Within r²SCAN, iron metagermanate (Pmma) is found to have an electronic density of states near the Fermi level (within about 0.2 eV) of 0.094 states/eV per atom, a spin polarisation of the electronic states near the Fermi level of -85.70 % and a highest spin moment of any atom of 3.537 Bohr magnetons.
Experimentally, BaIn2O4 (monoclinic, P21/c) has a band gap of 2.8 eV (powder, diffuse reflectance). BaIn2O4 (P6322) was studied in r²SCAN, where its calculated bandgap energy equals 1.84 eV.
K2PdS2 (Cmc2_1) was studied in MS-B86bl, where its electron band mass equals 0.83 m_e.
Within HSE06, tantalum tetratelluride (P4/mcc) (+3.38% shear deformation between [110] and [001]) is found to have an energy relative to the unstrained structure of 1.629 meV per atom and a shear stress component of 0.525 GPa.
Within LDA, InAl4P5 (I-4) is found to have a calculated minimum direct band gap of 2.007 eV.
Within r²SCAN+D4, In2GaAlAs4 (Amm2) (remark: doubtful: it includes the strain energy of another functional's geometry) is found to have a formation energy from the elements of -0.43 eV/atom.
Within HSE06+D3(BJ), TlHS (P-1) is found to have a calculated bandgap energy of 1.36 eV.
SrPdSb (P-6m2) (under uniaxial strain of +3% in the [1-100] direction, other dimensions fixed) was studied in r²SCAN-L (remark: doubtful), where its energy relative to the unstrained structure equals 8.793 meV per atom.
Mg3SSe2 (Immm) (-1% equibiaxial strain in (001)) was studied in HSE06, where its calculated minimum direct band gap equals 2.832 eV.
Within SevenNet-l3i5+D3(BJ) (machine-learned potential), LiZnNO4 (I-4) is found to have a polycrystalline shear modulus in the Voigt-Reuss-Hill approximation of 26.61 GPa, a polycrystalline Young's modulus (Hill) of 71.23 GPa, a C11 of 117.7 GPa, a C12 of 49.58 GPa, a C13 of 61.18 GPa and a C33 of 86.52 GPa.
In the lab, Cd0.4Zn0.6O (alloy, wurtzite, P63mc) shows an optical gap of 2.95 eV (direct, electrodeposited polycrystalline film, optical transmission). Cd2Zn3O5 (I-4m2) was studied in r²SCAN+rVV10, where its calculated bandgap energy equals 0.42 eV.
Pb2SiGe3 (Cm) (2 GPa) was studied in r²SCAN, where its unit-cell edge length a equals 13.95 angstrom, its b-axis length equals 4.224 angstrom, its unit-cell parameter c equals 6.037 angstrom, its density ρ equals 6.815 g/cc, its average nearest-neighbor distance equals 2.483 angstrom and its distance from germanium to the closest atom in its first coordination shell equals 2.378 angstrom.